{"compound": "Mo4TaW3", "space_group": "Pmmm, orthorhombic", "system": "ε_biax = -1.5% in the (100) plane", "method": "DFT (PBEsol)", "volume per atom [A^3/atom]": 15.4}
{"compound": "S2Sc2Se", "space_group": "Immm, orthorhombic", "method": "DFT (PBEsol)", "volume per atom [A^3/atom]": 22.0}
{"compound": "InGaP2", "space_group": "P3m1", "method": "DFT (PBEsol)", "volume per atom [A^3/atom]": 22.7}
{"compound": "MgScNO", "space_group": "P4/mmm", "system": "at 10 GPa", "method": "WC", "volume per atom [A^3/atom]": 10.1}
{"compound": "Cu2LaNi3", "space_group": "P6/mmm, hexagonal", "method": "MACE-MPA-0 (machine-learned potential)", "volume per atom [A^3/atom]": 14.9}
{"compound": "AsLi2Rb", "space_group": "R3m, rhombohedral", "method": "DFT (r2SCAN)", "volume per atom [A^3/atom]": 27.1}
{"compound": "CaHf2O6Pb", "space_group": "Imm2, orthorhombic", "method": "SevenNet-0+D3(BJ) (machine-learned potential)", "volume per atom [A^3/atom]": 13.4}
{"compound": "CoO3Sr2", "space_group": "Immm, orthorhombic", "method": "BEEF-vdW", "volume per atom [A^3/atom]": 15.0}
{"compound": "NaBC", "space_group": "P63/mmc", "method": "DFT (r2SCAN)", "volume per atom [A^3/atom]": 9.5}
{"compound": "Cd2MgSe3", "space_group": "P-3m1, trigonal", "method": "DFT (PBEsol)", "volume per atom [A^3/atom]": 21.7}
{"compound": "2H-indium monoarsenide", "system": "uniaxial strain ε = -0.8% along [0001]", "expt.": "unstrained InAs (F-43m): volume = 27.79 Å³/atom (diffraction)", "method": "DFT (r2SCAN)", "volume per atom [A^3/atom]": 28.4}
{"compound": "marcasite iron ditelluride", "system": "pressure: 1.5 GPa", "expt.": "FeTe2 (Pnnm) at ambient pressure: volume = 21.44 Å³/atom (diffraction)", "method": "mBEEF", "volume per atom [A^3/atom]": 20.2}
{"compound": "Al2NbRhRu2", "space_group": "P4mm, tetragonal", "method": "hybrid DFT (HSE06)", "volume per atom [A^3/atom]": 14.1}
{"compound": "AuSbSn", "space_group": "P2_13, cubic", "method": "OFR2", "volume per atom [A^3/atom]": 24.4}
{"compound": "Cd5CuPd2", "space_group": "Cmmm, orthorhombic", "method": "r2SCAN+SOC", "volume per atom [A^3/atom]": 17.5}
{"compound": "In3Ru", "space_group": "P4_2/mnm, tetragonal", "system": "ε_biax = -2.4% in the (110) plane", "method": "PET-OMat-S (machine-learned potential)", "volume per atom [A^3/atom]": 22.4}
{"compound": "Ge2LaSiTi", "space_group": "I-4m2, tetragonal", "method": "PET-OMat-S (machine-learned potential)", "volume per atom [A^3/atom]": 20.1}
{"compound": "In4Al2P3Sb3", "space_group": "P3m1", "system": "-0.8% uniaxial strain along [11-20]", "method": "MACE-MPA-0 (machine-learned potential)", "volume per atom [A^3/atom]": 29.0}
{"compound": "LiRh2In", "space_group": "Fm-3m", "method": "hybrid DFT (HSE06)", "volume per atom [A^3/atom]": 14.7}
{"compound": "Hf2O", "space_group": "Pnnm, orthorhombic", "method": "hybrid DFT (HSE06)", "volume per atom [A^3/atom]": 15.3}
{"compound": "HfN3NbTi", "space_group": "I4mm, tetragonal", "system": "pressure: 1.5 GPa", "method": "DFT (PBEsol)", "volume per atom [A^3/atom]": 10.5}
{"compound": "SrAsH", "space_group": "P21/m", "system": "-0.8% biaxial strain in the (010) plane", "method": "DFT (PBEsol)", "volume per atom [A^3/atom]": 21.2}
{"compound": "ZrAg2In", "space_group": "P4mm", "method": "DFT (r2SCAN)", "volume per atom [A^3/atom]": 19.7}
{"compound": "O7Si2SrZr", "space_group": "C2, monoclinic", "system": "ε_biax = -1% in the (001) plane", "expt.": "unstrained O7Si2SrZr (P21/c): volume = 13.28 Å³/atom (295 K, diffraction)", "method": "PET-OMAD-S (machine-learned potential)", "volume per atom [A^3/atom]": 12.7}